With r²SCAN, we obtain for BaSn (space group Cmcm, #63) a volume per atom of 39.9 Å^3/atom. Experiment gives it a volume of 38.53 Å³/atom (diffraction). Calculations on Pb₄MnSe₂Te₃ (space group I4mm, #107) (+2.4% equibiaxial strain in (001)) with r²SCAN (remark: not the ground state) yield a maximum site-projected spin moment of 4.591 μB, an energy relative to the unstrained structure of 11.94 meV per atom and a mean in-plane stress σ∥ (positive = tensile) of 2.396 GPa. With r²SCAN, we obtain for Co2Au3In2Bi (space group Pmm2) a density of electronic states g(E) within roughly 0.2 eV on either side of the Fermi level of 0.478 states/eV per atom, a spin polarization near the Fermi level of -41.68 % and a maximum site-projected spin moment of 1.798 μB. Calculations on SrGaAlSe4 (space group P4/nbm) with HSE06 yield a volume per atom of 27.1 Å^3/atom. Calculations on NaHgS (space group C2/m, #12) with LDA yield a calculated minimum vertical band gap of 1.700 eV. With r2SCAN+D3(BJ), we obtain for MgCd₈ (space group I4/mmm, #139) a density of electronic states g(E) within roughly 0.2 eV on either side of the Fermi level of 0.336 states/eV per atom. With PBEsol, we obtain for La₃GeS₂ (space group C2/c, #15) a volume per atom of 26.2 Å^3/atom. With GAM, we obtain for HgFe (space group P4/mmm, #123) (remark: not the ground state; doubtful) a density of electronic states g(E) within roughly 0.4 eV on either side of the Fermi level of 1.788 states/eV per atom, a maximum site-projected spin moment of 3.137 μB, a magneto-crystalline anisotropy energy per atom (positive values indicate an easy axis) of -0.003 meV per atom, a magnetocrystalline anisotropy energy per unit volume (positive values favor an easy axis) of -0.029 MJ/m³ and an orbital contribution to the magnetic moment of the most magnetic element of 0.171 μB. Calculations on SO₂ (space group Aea2, #41) (2 GPa) with HSE06+D3 yield a me* of 2.02 m₀. With PBEsol, we obtain for Nb₂VMn₃ (space group P6₃/mmc, #194) (all spins aligned parallel) (remark: doubtful) a maximum site-projected spin moment of 0.364 μB. With HSE06+D3, we obtain for Zr2TiSn2Se10 (space group P3m1) (-1.6% uniaxial strain along [1-100]) an average strain perpendicular to the loading direction of 0.329 %. Calculations on AlCrRh₄Ga₂ (space group P4/mmm, #123) with r²SCAN yield a polycrystalline shear wave velocity of 3.094 km s⁻¹ and a ΘD (elastic) of 432.5 K. With HSE06, we obtain for Zn₅HgSe₃Te₃ (space group P3m1, #156) (0.5 GPa) an E_onset (α = 10 μm⁻¹) of 3.212 eV, a reflectance (589 nm) of 23.34 %, a refractive index n (λ = 589 nm) of 2.856, an imaginary refractive index (589 nm) of 0.181, a refractive index n (λ = 193 nm) of 2.319 and an imaginary refractive index (193 nm) of 2.128. With MACE-MPA-0 (machine-learned potential), we obtain for Mo₂CrNbN₄ (space group P3̄m1, #164) a c44 of 152.4 GPa, a Poisson's ratio from the Hill-averaged bulk and shear moduli of 0.306, a longitudinal wave speed cL in a polycrystal of 8.626 km s⁻¹, a polycrystalline shear wave velocity of 4.561 km s⁻¹ and a ΘD (elastic) of 707.4 K. With RPA@r2SCAN, we obtain for Sr₂TcO₄ (space group I4/mmm, #139) a ΔHf of -2.50 eV/atom. Calculations on C₁₆H₁₂Te₂ (space group P2₁, #4) with HSE06+D3 yield a volume per atom of 12.1 Å^3/atom. Calculations on Cs₂PdHg₂Cl₈ (space group C2/m, #12) with r2SCAN+rVV10 yield a ⟨d⟩ from the Cs site to its 10 NNs of 3.531 Å. Calculations on CSe₂ (space group R3̄c, #167) (1 GPa) with HLE17 yield a calculated VBM–CBM gap of 2.42 eV. With PBEsol+SOC, we obtain for SnV₂S₅Te (space group P3m1, #156) a density of electronic states g(E) within roughly 0.2 eV on either side of the Fermi level of 0.447 states/eV per atom, a maximum site-projected spin moment of 0.715 μB and a maximum on-site orbital magnetic moment (absolute value) of 0.017 μB. With r²SCAN, we obtain for Ir2Pt2Ni3Al7 (space group P4/mmm) a density of electronic states g(E) within roughly 0.4 eV on either side of the Fermi level of 0.317 states/eV per atom, an arithmetic mean of the Voigt and Reuss shear moduli of 81.34 GPa, a Hill-averaged Young's modulus of 215.4 GPa, a c11 of 301.8 GPa, a c12 of 139.3 GPa and a c13 of 181.4 GPa. With WC, we obtain for Ti7CoCu8 (space group Pmm2) (+1.5% uniaxial strain along [001]) a density of electronic states g(E) within roughly 0.4 eV on either side of the Fermi level of 0.681 states/eV per atom. Calculations on LaSb (space group F4̄3m, #216) with PBEsol yield a ΔHf of -0.61 eV/atom. As measured, LaSb (Fm-3m) has a formation enthalpy of -261.1 kJ/mol (300 K, direct-reaction isoperibol calorimetry). With r²SCAN, we obtain for ZrAl6 (space group Fm-3m) a volume per atom of 18.6 Å^3/atom. Calculations on Ca₂Ni₃CuGaSi (space group P3m1, #156) with MACE-MPA-0 (machine-learned potential) yield an arithmetic mean of the Voigt and Reuss shear moduli of 37.05 GPa, a Hill-averaged Young's modulus of 94.05 GPa, a c11 of 168.6 GPa, a c12 of 66.62 GPa, a c13 of 23.44 GPa and a c33 of 91.58 GPa. With r²SCAN, we obtain for Cu₂SnTe₃ (space group Cc, #9) (P1-type ordering) a volume per atom of 28.7 Å^3/atom. With r²SCAN, we obtain for LuGa₂Al₂ (space group I4/mmm, #139) (+1% equibiaxial strain in (001)) (remark: doubtful) a c lattice constant of 11.03 Å. Calculations on MgCdSe2 (space group Amm2) with r2SCAN-L (remark: doubtful) yield a hole effective mass (harmonic mean over directions) of 0.756 m₀. Calculations on Li₂Ni₃As (space group R3̄m, #166) with HSE06 yield a density of electronic states g(E) within roughly 0.2 eV on either side of the Fermi level of 0.272 states/eV per atom. Calculations on β-MoGe2 (space group I4/mmm) with vdW-DF-cx yield a volume per atom of 15.2 Å^3/atom. Experiment gives MoGe2 (Pnma) a volume of 15.65 Å³/atom (diffraction). Calculations on AuPbBi (space group P3m1, #156) (+2% equibiaxial strain in (0001)) with LDA yield a density of electronic states g(E) within roughly 0.2 eV on either side of the Fermi level of 0.401 states/eV per atom and an average vF of 7.755 10⁵ m/s. Calculations on Cu₂CdSiSSe₃ (space group Cm, #8) with PET-OMat-S (machine-learned potential) yield a bulk modulus B0 of 63 GPa. With PET-OMat-S (machine-learned potential), we obtain for Ti₃Ni₄Ge₄ (space group Immm, #71) (-1% equibiaxial strain in (001)) an energy relative to the unstrained structure of 2.544 meV per atom and a mean in-plane stress σ∥ (positive = tensile) of -2.926 GPa.